Calculated properties

| Formula | Symmetry | System | Theory | Calculated minimum direct band gap [eV] | expt. |
|---|---|---|---|---|---|
| CCl2F3I | Cmce | - | GW (G₀W₀@PBEsol) | 4.698 | - |
| neon (Ne) | Fm-3m | - | N12-SX | 14.76 | Ne (Fm-3m): band gap 21.58 eV (at an unstated temperature, by optical transmission, on a film) |
| InAl3SbAs3 | Pmm2 | - | evGW0@r²SCAN | 1.705 | - |
| MgHg4Se4Te | Imm2 | - | hybrid DFT (HSE06) | 0.337 | - |
| RbScGaF7 | Amm2 | +2.4% uniaxial strain along [001] | DD-r²SCANH | 10.16 | - |
| BiLi7O6 | R3 | in the Li7NbO6 lattice | PBE0 | 4.957 | - |
| GeSi13 | Cm | under uniaxial strain of -0.8% in the [010] direction | HSE06@PBE | 1.282 | - |
| C9H5N | P-1 | at 2 gigapascals | B3LYP | 4.215 | - |